Computed values

Within r2SCAN, substitutional arsenic on the phosphorus site (AsP) (site 1 of 2) in Ba3 In2 P4 (space group C2/c) (1 of 16 replaced) is found to have a theoretical widest DOS gap near the Fermi level E_F of 1.507 eV and a theoretical HOMO-LUMO gap of 1.507 eV.
Substitutional phosphorus on the selenium site (PSe) in Mg1 S1 Se2 Zn2 (space group I4̄m2) (1 of 10 replaced) was studied in HSE06, where its theoretical widest DOS gap near the Fermi level E_F equals 1.512 eV, its theoretical HOMO-LUMO gap equals 1.266 eV, its total magnetization of the cell equals 1 μB and its largest local spin magnetic moment μ_spin equals 0.418 μB.
A neutral helium interstitial defect (Heᵢ) in O6 Pt1 Sr1 W1 (space group P312) (27-atom simulation cell) was studied in HISS, where its theoretical widest DOS gap near the Fermi level E_F equals 4.302 eV and its theoretical HOMO-LUMO gap equals 4.302 eV.
Within HSE06, C2 O6 Sr1 Zn1 (space group R3̄) is found to have a theoretical widest DOS gap near the Fermi level E_F of 6.049 eV and a theoretical HOMO-LUMO gap of 6.049 eV.
Within r2SCAN+D3(BJ), substitutional cadmium on the aluminum site (CdAl) (site 6 of 7) in Al7 As2 P5 (space group Cm) (1 of 21 replaced) is found to have a theoretical widest DOS gap near the Fermi level E_F of 1.751 eV and a theoretical HOMO-LUMO gap of 0.000 eV.
Within PBEsol, Cd2 Mg1 O7 Zn4 (space group Cm) is found to have a theoretical widest DOS gap near the Fermi level E_F of 0.626 eV and a theoretical HOMO-LUMO gap of 0.626 eV.
Within HSE06, substitutional sulfur on the antimony site (SSb) in Ba2 Bi1 Hg1 Sb1 (space group Cmc2₁) (1 of 6 replaced) is found to have a theoretical widest DOS gap near the Fermi level E_F of 0.243 eV and a theoretical HOMO-LUMO gap of 0.000 eV.
Substitutional aluminum on the zinc site (AlZn) in F8 Mg1 Sr1 Zn2 (space group Cmmm) (1 of 8 replaced) was studied in HSE06 (remark: doubtful: a missing or small moment may come from starting with too little spin, or none), where its theoretical widest DOS gap near the Fermi level E_F equals 6.362 eV and its theoretical HOMO-LUMO gap equals 0.000 eV.
Within HSE06, substitutional tantalum on the vanadium site (Ta_V) (site 2 of 2) in Ag2 O11 V4 (space group P1̄) (1 of 8 replaced) (remark: doubtful: the cells may differ in a second way, such as a distortion that only some of them made, so their differences needn't come from the stated change) is found to have a theoretical widest DOS gap near the Fermi level E_F of 2.755 eV and a theoretical HOMO-LUMO gap of 2.755 eV. When Ag2 O11 V4 (C2/m) is measured, the band gap is 2.1 eV (nanostructure, UV-vis absorption).
O6 Sc1 Y3 (space group Cmc2₁) was studied in DD-RSH-CAM, where its theoretical widest DOS gap near the Fermi level E_F equals 6.869 eV and its theoretical HOMO-LUMO gap equals 6.869 eV.
Substitutional copper on the platinum site (CuPt) in Cs2 H4 Pt1 (space group P4₂/mnm) (1 of 4 replaced) was studied in PBEsol, where its theoretical widest DOS gap near the Fermi level E_F equals 2.249 eV and its theoretical HOMO-LUMO gap equals 0.332 eV.
F3 K3 Mo1 O3 (space group R3) was studied in DD-RSH-CAM, where its theoretical widest DOS gap near the Fermi level E_F equals 8.744 eV and its theoretical HOMO-LUMO gap equals 8.744 eV.
Substitutional phosphorus on the aluminum site (PAl) (site 1 of 3) in Al4 C1 O4 (space group Cmc2₁) (12.5% P doping) was studied in HSE06, where its theoretical widest DOS gap near the Fermi level E_F equals 3.896 eV and its theoretical HOMO-LUMO gap equals 3.896 eV.
Within r2SCAN+D3(BJ)+SOC, ordered Mg₀.₂₅Cd₀.₁₂₅Zn₀.₆₂₅O (space group P3m1) is found to have a theoretical widest DOS gap near the Fermi level E_F of 0.724 eV and a theoretical HOMO-LUMO gap of 0.724 eV.
ordered Rb₀.₅K₀.₅PbI₃ (space group R3) was studied in CAM-B3LYP, where its theoretical widest DOS gap near the Fermi level E_F equals 5.151 eV and its theoretical HOMO-LUMO gap equals 5.151 eV.
Within LDA, O12 V5 (space group P1) is found to have a theoretical widest DOS gap near the Fermi level E_F of 1.596 eV and a theoretical HOMO-LUMO gap of 0.218 eV.
Within revPBE0, Ba2BiTaO6 (space group R-3) is found to have a theoretical widest DOS gap near the Fermi level E_F of 4.378 eV and a theoretical HOMO-LUMO gap of 4.378 eV. Measurements on Ba2BiTaO6 (R-3) find a band gap of 3.2 eV (film, 40 nm, optical absorption).
Within LDA, As1 Be1 Li1 (space group P6₃mc) is found to have a theoretical widest DOS gap near the Fermi level E_F of 1.353 eV and a theoretical HOMO-LUMO gap of 1.353 eV.
Within HSE06, substitutional gallium on the boron site (GaB) in chalcopyrite CuBS₂ (1 of 10 replaced) is found to have a theoretical widest DOS gap near the Fermi level E_F of 2.847 eV and a theoretical HOMO-LUMO gap of 2.847 eV. When undoped CuBS2 (I-42d) is measured, the band gap is 3.61 eV (powder, UV-Vis diffuse reflectance).
Within HSE06, α-NbO2 (space group I41/a) is found to have a theoretical widest DOS gap near the Fermi level E_F of 1.534 eV and a theoretical HOMO-LUMO gap of 1.534 eV. As measured, it has a band gap of 0.88 eV.
Within r2SCAN0, substitutional lead on the tin site (PbSn) in černýite (Cu₂CdSnS₄) (1 of 4 replaced) (remark: doubtful) is found to have a theoretical widest DOS gap near the Fermi level E_F of 1.268 eV. When undoped Cu2CdSnS4 (tetragonal, I-42m) is measured, the band gap is 1.4 eV.
Within HSE06, a neutral strontium-site vacancy (VSr) (site 2 of 3) in Bi2 O1 Sr4 (space group P2₁/m) (28-atom simulation cell) is found to have a theoretical widest DOS gap near the Fermi level E_F of 0.809 eV and a theoretical HOMO-LUMO gap of 0.809 eV.
Within GW (G0W0@r2SCAN), a neutral chlorine-site vacancy (VCl) in PbFCl-type CaFCl (+1.2% biaxial strain in the (001) plane, 24-atom supercell) is found to have a theoretical widest DOS gap near the Fermi level E_F of 4.925 eV and a theoretical HOMO-LUMO gap of 2.134 eV.
Substitutional chlorine on the tellurium site (ClTe) (site 1 of 6) in Hg1 Mg2 Te6 Zn3 (space group P3m1) (1 of 18 replaced) was studied in PBEsol, where its theoretical widest DOS gap near the Fermi level E_F equals 0.292 eV and its theoretical HOMO-LUMO gap equals 0.000 eV.
Within r2SCAN, substitutional tin on the aluminum site (SnAl) (site 2 of 2) in Al2 As5 B1 Ga2 (space group R3m) (1 of 8 replaced) is found to have a theoretical widest DOS gap near the Fermi level E_F of 0.503 eV and a theoretical HOMO-LUMO gap of 0.000 eV.
Within HSE06, orthorhombic KNbO₃ is found to have a theoretical widest DOS gap near the Fermi level E_F of 3.611 eV and a theoretical HOMO-LUMO gap of 3.611 eV.
Bi2O2Se (space group I4/mmm) was studied in r2SCANh, where its theoretical widest DOS gap near the Fermi level E_F equals 1.311 eV and its theoretical HOMO-LUMO gap equals 1.311 eV.
Within HSE06, a two-dimensional crystal of Ni1 O2 is found to have a theoretical widest DOS gap near the Fermi level E_F of 3.279 eV and a theoretical HOMO-LUMO gap of 3.279 eV.
Within r2SCAN+D3(BJ)-ATM, substitutional tellurium on the magnesium site (TeMg) in wurtzite-stannite MgCu₂SiS₄ (1 of 4 replaced) is found to have a theoretical widest DOS gap near the Fermi level E_F of 1.053 eV and a theoretical HOMO-LUMO gap of 1.053 eV. In the lab, undoped MgCu2SiS4 (orthorhombic, Pmn21) shows a band gap of 3.2 eV.
Within PBEsol0, CuAu-ordered CuInS2 (space group P-4m2) is found to have a theoretical widest DOS gap near the Fermi level E_F of 1.863 eV and a theoretical HOMO-LUMO gap of 1.863 eV. Experimentally, CuInS2 (I-42d) has a band gap of 1.5 eV (optical absorption and thermoreflectance).
Substitutional mercury on the indium site (HgIn) in ordered CuIn₀.₅Al₀.₅Te₂ (space group I4̄) (1 of 5 replaced) was studied in r2SCAN, where its theoretical widest DOS gap near the Fermi level E_F equals 0.940 eV and its theoretical HOMO-LUMO gap equals 0.000 eV.
Within LDA, a neutral Be vacancy in RbBe4As3 (space group P4/mmm) (32-atom cell) (remark: doubtful) is found to have a theoretical widest DOS gap near the Fermi level E_F of 0.291 eV.